Simulation summary

Within PET-OMat-S (machine-learned potential), ReTcO6 in P4/mmm, tetragonal is found to have a shear modulus (Hill average) of 119.6 GPa, a Young's modulus (Hill average) of 304.0 GPa, an elastic constant C11 of 373.3 GPa, an elastic constant C12 of 234.2 GPa, an elastic constant C13 of 52.63 GPa and an elastic constant C33 of 569.1 GPa.
TaSiC2 in P3m1, trigonal was studied in PET-OMat-S (machine-learned potential), where its shear modulus (Hill average) equals 82.96 GPa, its Young's modulus (Hill average) equals 217.4 GPa, its elastic constant C11 equals 336.1 GPa, its elastic constant C12 equals 103.2 GPa, its elastic constant C13 equals 110.5 GPa and its elastic constant C33 equals 409.7 GPa.
ordered Al0.25In0.75N in Pm-3m, cubic (lattice parameters set to ScIn3N4 values) was studied in PET-OMAD-S (machine-learned potential), where its shear modulus (Hill average) equals 96.01 GPa, its Young's modulus (Hill average) equals 238.8 GPa, its elastic constant C11 equals 231.8 GPa, its elastic constant C12 equals 116.7 GPa, its elastic constant C44 equals 135.3 GPa and its Poisson's ratio (Hill average) equals 0.243.
Within MACE-MPA-0+D3(BJ) (machine-learned potential), Mg2TiGeO6 in R3, rhombohedral is found to have a shear modulus (Hill average) of 88.22 GPa, a Young's modulus (Hill average) of 224.8 GPa, an elastic constant C11 of 322.3 GPa, an elastic constant C12 of 132.4 GPa, an elastic constant C13 of 81.81 GPa and an elastic constant C33 of 270.4 GPa.
Within DFT-PBEsol, ordered Cs0.5K0.5F in R-3m, rhombohedral (at a pressure of 2 GPa) is found to have a shear modulus (Hill average) of 15.89 GPa, a Young's modulus (Hill average) of 41.90 GPa, an elastic constant C11 of 58.18 GPa, an elastic constant C12 of 24.66 GPa and an elastic constant C13 of 31.77 GPa.
S in P3121, trigonal was studied in PET-MAD-S 1.6+D3(BJ) (machine-learned potential), where its shear modulus (Hill average) equals 7.15 GPa, its Young's modulus (Hill average) equals 18.38 GPa, its elastic constant C11 equals 12.97 GPa, its elastic constant C12 equals 4.76 GPa, its elastic constant C13 equals 9.46 GPa and its elastic constant C33 equals 104.6 GPa. Measurements on S (Fddd) find a Young's modulus of 19.5 GPa. Measurements on S (amorphous, glassy) find a shear modulus of 2.1 GPa (273 K).
Within PET-MAD-S 1.6 (machine-learned potential), In3PAs2 in Cmc21, orthorhombic is found to have a shear modulus (Hill average) of 27.70 GPa, a Young's modulus (Hill average) of 71.88 GPa, a Poisson's ratio (Hill average) of 0.297, a Vickers hardness (empirical estimate) of 4.183 GPa, a longitudinal speed of sound in a polycrystal of 4.262 km/s and a transverse speed of sound in a polycrystal of 2.289 km/s.
LiFe6Ge3Si in R3m, rhombohedral was studied in MACE-MPA-0 (machine-learned potential), where its shear modulus (Hill average) equals 49.68 GPa, its Young's modulus (Hill average) equals 130.8 GPa, its elastic constant C11 equals 218.2 GPa, its elastic constant C12 equals 112.5 GPa, its elastic constant C13 equals 56.64 GPa and its elastic constant C33 equals 195.9 GPa.
ScN in P63mc, hexagonal (lattice parameters set to InN values) was studied in PET-MAD-S 1.6 (machine-learned potential), where its shear modulus (Hill average) equals 48.16 GPa, its Young's modulus (Hill average) equals 124.2 GPa, its elastic constant C11 equals 173.9 GPa, its elastic constant C12 equals 77.15 GPa, its elastic constant C13 equals 68.53 GPa and its elastic constant C33 equals 124.4 GPa.
Bi3SbSe6 in R3m, rhombohedral was studied in PET-MAD-S 1.6+D3(BJ) (machine-learned potential), where its shear modulus (Hill average) equals 19.84 GPa, its Young's modulus (Hill average) equals 50.12 GPa, its elastic constant C11 equals 73.43 GPa, its elastic constant C12 equals 22.06 GPa, its elastic constant C13 equals 22.54 GPa and its elastic constant C33 equals 44.90 GPa.
cubic AlSb was studied in DFT-PBEsol, where its shear modulus (Hill average) equals 28.74 GPa, its Young's modulus (Hill average) equals 73.19 GPa, its elastic constant C11 equals 80.38 GPa, its elastic constant C12 equals 40.55 GPa and its elastic constant C44 equals 36.74 GPa. Experimentally, it has a shear modulus of 32.5 GPa (isotropic average), a Young's modulus of 83 GPa (polycrystal, 298 K), a C11 of 87.69 GPa (zinc blende, 300 K), a C12 of 44.2 GPa (ZnS type, single crystal, adiabatic) and a C44 of 40.76 GPa.
Within MACE-MPA-0 (machine-learned potential), ordered Mg0.25Cd0.25Zn0.5O in P3m1, trigonal is found to have a shear modulus (Hill average) of 32.41 GPa, a Young's modulus (Hill average) of 88.54 GPa, an elastic constant C11 of 152.6 GPa, an elastic constant C12 of 85.06 GPa, an elastic constant C13 of 84.14 GPa and an elastic constant C33 of 181.9 GPa.
Within PET-OMat-S (machine-learned potential), V3Mn in Cmmm, orthorhombic is found to have a shear modulus (Hill average) of 54.76 GPa, a Young's modulus (Hill average) of 150.0 GPa, a Poisson's ratio (Hill average) of 0.369, a longitudinal speed of sound in a polycrystal of 6.232 km/s, a transverse speed of sound in a polycrystal of 2.835 km/s and an elastic Debye temperature of 408.3 K.
Within DFT (LDA), InGa2Sb3 in P3m1, trigonal (remark: doubtful) is found to have a shear modulus (Hill average) of 26.88 GPa, a Young's modulus (Hill average) of 68.72 GPa, an elastic constant C11 of 88.86 GPa, an elastic constant C12 of 35.31 GPa, an elastic constant C13 of 28.52 GPa and an elastic constant C33 of 102.5 GPa.
SiWO4 in Cmmm, orthorhombic was studied in SevenNet-0 (machine-learned potential), where its shear modulus (Hill average) equals 78.28 GPa, its Young's modulus (Hill average) equals 211.2 GPa, its Poisson's ratio (Hill average) equals 0.349, its longitudinal speed of sound in a polycrystal equals 6.617 km/s, its transverse speed of sound in a polycrystal equals 3.189 km/s and its elastic Debye temperature equals 496.7 K.
ordered Ga0.5Al0.5As0.5Sb0.5 in P3m1, trigonal was studied in PBE+D3, where its shear modulus (Hill average) equals 33.95 GPa, its Young's modulus (Hill average) equals 85.31 GPa, its elastic constant C11 equals 109.7 GPa, its elastic constant C12 equals 38.97 GPa and its elastic constant C13 equals 25.28 GPa.
Within PET-OMat-S (machine-learned potential), NaCrO2 in C2/m, monoclinic (remark: doubtful) is found to have a shear modulus (Hill average) of 79.64 GPa, a Young's modulus (Hill average) of 195.9 GPa, a Poisson's ratio (Hill average) of 0.230, a longitudinal speed of sound in a polycrystal of 7.413 km/s, a transverse speed of sound in a polycrystal of 4.391 km/s and an elastic Debye temperature of 656.0 K.
Within MACE-MPA-0+D3(BJ) (machine-learned potential), HfPtS2Se2 in P2/m, monoclinic is found to have a shear modulus (Hill average) of 21.19 GPa, a Young's modulus (Hill average) of 53.95 GPa and a Poisson's ratio (Hill average) of 0.273.
HfTi2NbN4 in Pmm2, orthorhombic was studied in MACE-MPA-0 (machine-learned potential), where its shear modulus (Hill average) equals 116.9 GPa, its Young's modulus (Hill average) equals 304.6 GPa, its Poisson's ratio (Hill average) equals 0.302, its longitudinal speed of sound in a polycrystal equals 7.024 km/s, its transverse speed of sound in a polycrystal equals 3.739 km/s and its elastic Debye temperature equals 568.0 K.
Heusler TiAlRu2 was studied in MACE-MPA-0 (machine-learned potential), where its shear modulus (Hill average) equals 104.5 GPa, its Young's modulus (Hill average) equals 266.8 GPa, its elastic constant C11 equals 392.6 GPa, its elastic constant C12 equals 101.9 GPa, its elastic constant C44 equals 83.61 GPa and its Poisson's ratio (Hill average) equals 0.276.
ordered In0.5Al0.5P in P3m1, trigonal was studied in DFT-PBE, where its shear modulus (Hill average) equals 37.03 GPa, its Young's modulus (Hill average) equals 94.37 GPa, its elastic constant C11 equals 122.4 GPa, its elastic constant C12 equals 47.79 GPa and its elastic constant C13 equals 35.31 GPa.
ordered Sn0.25Si0.75 in P-4m2, tetragonal (lattice parameters set to GeSi3 values) was studied in DFT-PBE, where its shear modulus (Hill average) equals 43.48 GPa, its Young's modulus (Hill average) equals 115.9 GPa, its elastic constant C11 equals 183.5 GPa, its elastic constant C12 equals 69.64 GPa, its elastic constant C13 equals 94.42 GPa and its elastic constant C33 equals 155.7 GPa.
Within PET-OMAD-S (machine-learned potential), TiSiTaC3 in C2221 is found to have a shear modulus (Hill average) of 68.00 GPa, a Young's modulus (Hill average) of 182.6 GPa, a highest zone-centre vibration of the computed cell of 774.6 cm⁻¹, an energy relative to the Imm2 order of -0.617 meV/atom, a Poisson's ratio (Hill average) of 0.343 and a longitudinal speed of sound in a polycrystal of 6.594 km/s.
SrTaO2Se in P4/mmm, tetragonal was studied in PET-OMat-S (machine-learned potential), where its shear modulus (Hill average) equals 42.80 GPa, its Young's modulus (Hill average) equals 114.2 GPa, its elastic constant C11 equals 288.6 GPa, its elastic constant C12 equals 113.5 GPa, its elastic constant C13 equals 36.89 GPa and its elastic constant C33 equals 156.6 GPa.